{"compound": "hexagonal Mo5Ge3", "space_group": "P6_3/mcm, No. 193", "method": "revPBE+D3", "volume [Å³/atom]": 15}
{"compound": "spinel V2MnO4", "method": "revTPSS", "magnetic moment [μB/atom]": 0.1, "experimental value": "saturation moment per atom 0.293 μB (spinel)"}
{"compound": "orthorhombic GaSm4SbS9", "space_group": "Aea2, No. 41", "method": "rev-vdW-DF2", "formation energy [eV/atom]": -1.7}
{"compound": "farringtonite Mg3(PO4)2", "space_group": "P21/c", "method": "rev-vdW-DF2", "formation energy [eV/atom]": -2.7, "experimental value": "formation enthalpy -3780.7 kJ/mol (298 K)"}
{"compound": "CdCl2-type nickel(II) iodide", "method": "HSE06", "spin moment of Ni [μB]": 1.55, "experimental value": "ordered moment 1.6 μB (for Ni, at 4.2 K)"}
{"compound": "orthorhombic BaNaP3O9", "space_group": "P2_12_12_1, No. 19", "method": "BEEF-vdW", "computed least direct gap [eV]": 5.47}
{"compound": "rock-salt TiN", "space_group": "Fm-3m", "method": "optB86b-vdW", "remark": "without LO-TO splitting", "highest zone-center phonon [cm-1]": 528}
{"compound": "monoclinic cobalt phosphorus trisulfide", "space_group": "C2/m, No. 12", "method": "PBE", "formation energy [eV/atom]": -0.2}
{"compound": "hexagonal Mn2Nb", "space_group": "P6_3/mmc, No. 194", "method": "LDA", "volume [Å³/atom]": 12}
{"compound": "monoclinic YbKSiS4", "space_group": "P2_1, No. 4", "method": "rev-vdW-DF2", "lattice constant a [Å]": 6.407, "lattice constant b [Å]": 6.481, "lattice constant c [Å]": 8.511, "cell angle β [degrees]": 108.09, "experimental value": "a = 6.316, b = 6.557, c = 8.571 Å (single crystal, 298 K, single-crystal X-ray diffraction, on the paper's own axes)"}
{"compound": "orthorhombic SmCsGeSe4", "space_group": "P2_12_12_1, No. 19", "method": "PBEsol", "formation energy [eV/atom]": -1.2}
{"compound": "monoclinic zinc tungstate", "space_group": "P2/c, No. 13", "method": "HSE06+D3", "volume [Å³/atom]": 11, "experimental value": "volume 11.07 Å³/atom (293 K, diffraction)"}
{"compound": "cubic ytterbium hexaboride", "space_group": "Pm-3m, No. 221", "method": "PBE", "magnetic moment [μB/atom]": 0.0}
{"compound": "β-brass (CuZn)", "space_group": "Pm-3m", "method": "r2SCAN+D4", "isotropic shear modulus [GPa]": 42.2, "isotropic Young's modulus [GPa]": 115, "isotropic Poisson's ratio": 0.365, "elastic constant C11 [GPa]": 153, "elastic constant C12 [GPa]": 136, "elastic constant C13 [GPa]": 136, "experimental value": "shear modulus 36.9 GPa (298 K, Hill average of single-crystal elastic constants, ultrasonic), Poisson's ratio 0.356 (298 K, adiabatic, Hill average of single-crystal elastic constants, ultrasonic), C11 129 GPa (298 K, adiabatic), C12 109.7 GPa (single crystal); CuZn (bcc): Young's modulus 98.067 GPa (polycrystal)"}
{"compound": "Cs2Ag2TiS4", "space_group": "P42/mcm", "method": "HSE06", "computed least direct gap [eV]": 2.98}
{"compound": "stibnite (antimony sulfide)", "method": "HSEsol", "formation energy [eV/atom]": -0.3, "experimental value": "formation enthalpy -0.30057 eV/atom (antimonite, 298 K)"}